Computed values

hexagonal GaS, uniaxially strained by +1.5% along [11-20] by rev-vdW-DF2 → V/N 21.8 A^3/atom; vs observed: unstrained GaS (P63/mmc): volume = 21.57 Å³/atom (diffraction)
O5Pb2Sc2 [P4/mmm] by DFT-HSE06 → V/N 14.8 A^3/atom
CsF6InSn [P312] by PBEsol+D3(BJ) (remark: doubtful: it relaxed to a cell whose proportions differ from the given one's by over 8%) → V/N 20.3 A^3/atom
D019 Co3W [P63/mmc] by DFT-HSE06 (remark: doubtful) → V/N 11.5 A^3/atom; vs observed: volume = 11.69 Å³/atom (diffraction)
Ag2Nb [P6/mmm] by DFT-PBEsol → V/N 16.7 A^3/atom
CoN5Zr4 [I4/m], antiferromagnetic order between adjacent (110) planes by DFT-PBEsol → V/N 11.4 A^3/atom
In2Ir2MgNiZr3 [Amm2] by HSE12s → V/N 18.1 A^3/atom
C4H6N2S2Sn [Pmmn], at 3 GPa by SevenNet-0+D3(BJ) (machine-learned potential) → V/N 11.5 A^3/atom; vs observed: C4H6N2S2Sn (Pmmn) at ambient pressure: volume = 13.92 Å³/atom (174 K, diffraction)